Calculated properties

With DFT-PBE, we obtain for HgCd2Te3 (space group P3m1, no. 156) (remark: doubtful: the gap is so narrow that the bands may be crossed or inverted) a theoretical energy gap of 0.1 eV.
Calculations on CdGePSb (space group R3m, no. 160) with DFT-PBE yield a theoretical energy gap of 0.0 eV.
With DFT (LDA), we obtain for Ge2SnSe2Te (space group I4/mmm, no. 139) a theoretical energy gap of 0.0 eV.
Calculations on cubic strontium stannate with B3LYP yield a theoretical energy gap of 3.4 eV. Measurements on SrSnO3 (Pnma) find a band gap of 3.93 eV.
Calculations on Be3HgS2Se2 (space group Pmm2, no. 25) with HSE06@PBE yield a theoretical energy gap of 2.4 eV.
Calculations on InSc5N6 (space group C2/m, no. 12) (biaxial ε∥ = +0.5%, (100) plane) with DFT-PBEsol yield a theoretical energy gap of 0.4 eV.
With DFT-PBE, we obtain for STO (space group Pm-3m, no. 221) (lattice parameters set to SrNbO3 values) a theoretical energy gap of 1.6 eV. Experiment gives unstrained SrTiO3 (cubic perovskite, Pm-3m) a band gap of 3.2 eV.
Calculations on anti-Ruddlesden-Popper Ca4Sb2O (space group I4/mmm) with PBE+D3 yield a theoretical energy gap of 0.9 eV.
With PBE0@PBE, we obtain for GaAlN2 (space group R-3m) (+1% biaxial strain in the (0001) plane) a theoretical energy gap of 4.2 eV.
With DFT-PBE, we obtain for Hf2SrBaO6 (space group Pmm2, no. 25) (+2.4% [001] uniaxial strain) a theoretical energy gap of 3.6 eV.
With HSEsol, we obtain for PtZrS2Se2 (space group Pm, no. 6) a theoretical energy gap of 0.8 eV.
With GW (G0W0@PBE), we obtain for Ge4SSeTe2 (space group Pm) a theoretical energy gap of 0.5 eV.
Calculations on GeFe2O4 (space group Fd-3m) with optB86b-vdW yield a theoretical energy gap of 0.0 eV. Experimentally, it has an optical gap of 2.3 eV (spinel, single crystal, approximate, optical absorption edge).
Calculations on SiP2O7 (space group P63/m) with revTPSS yield a theoretical energy gap of 6.3 eV.
Calculations on lanthanum gallate (space group Imma, no. 74) with r²SCAN+D4 yield a theoretical energy gap of 4.2 eV. As measured, LaGaO3 (orthorhombic perovskite, Pnma) has a band gap of 4.4 eV.
With DFT-PBEsol, we obtain for sulvanite copper tantalum sulfide a theoretical energy gap of 1.9 eV. Measurements on it find a band gap of 2.75 eV (powder, optical measurement).
With GW (G0W0@PBE), we obtain for CuAu-ordered GaP0.5As0.5 (-0.5% [001] uniaxial strain) a theoretical energy gap of 1.7 eV. In the lab, unstrained GaP0.5As0.5 (alloy, F-43m) shows a band gap of 2.0 eV (300 K).
With DFT-PBEsol, we obtain for Hf2N2O (space group C2/c, no. 15) (biaxial ε∥ = -1%, (001) plane) a theoretical energy gap of 2.0 eV.
With DFT-PBEsol, we obtain for Mg2Ca (space group I4/mmm, no. 139) a theoretical energy gap of 0.0 eV.
Calculations on magnesium zirconate (space group R3c, no. 161) with SCAN yield a theoretical energy gap of 5.3 eV.
Calculations on ordered Sn0.75Si0.25S2 (space group P-3m1, no. 164) (lattice parameters set to Sn3SiSe8 values) with hybrid DFT (HSE06) yield a theoretical energy gap of 1.4 eV.
Calculations on Sn4Ge3 (space group C2/m, no. 12) with DFT-PBEsol yield a theoretical energy gap of 0.0 eV.
With HSE06@PBE, we obtain for Ir2MgO4 (space group Fd-3m, no. 227) a theoretical energy gap of 2.7 eV.
Calculations on GaAl2PAs2 (space group P3m1) with GW (G0W0@PBE) yield a theoretical energy gap of 1.9 eV.
Calculations on Hf4Zr2C3N3 (space group Cm) (+2.4% biaxial strain in the (010) plane) with vdW-DF-cx yield a theoretical energy gap of 0.0 eV.
With HSE06@PBE, we obtain for Cs4GaNbBr12 (space group R-3m) a theoretical energy gap of 1.8 eV.
Calculations on strontium aluminum niobate (space group P4/mmm, no. 123) (biaxial ε∥ = -2%, (100) plane) with B3LYP yield a theoretical energy gap of 2.1 eV.
With PBEsol0, we obtain for Ti2Cd2P3Cl3 (space group C2/m, no. 12) (at 1.5 GPa) a theoretical energy gap of 1.4 eV.
With hybrid DFT (HSE06), we obtain for O2-LCO (under biaxial strain of -2.25% in the (0001) plane, other dimensions fixed) a theoretical energy gap of 4.3 eV.
With DFT (r2SCAN), we obtain for GaSc3O6 (space group R3, no. 146) (biaxial ε∥ = -1.5%, (11-20) plane) a theoretical energy gap of 4.9 eV.
Calculations on SrTaNb2O6 (space group Amm2) (+1.6% uniaxial strain along [001], other dimensions held) with DFT (LDA) yield a theoretical energy gap of 0.0 eV.
Calculations on K2NiF4-type strontium orthostannate (space group I4/mmm, no. 139) (biaxial ε∥ = -2%, (001) plane) with HSE06@PBE yield a theoretical energy gap of 4.8 eV. In the lab, unstrained Sr2SnO4 (Cmce) shows an optical gap of 4.6 eV (roughly, at an unstated temperature, by optical absorption).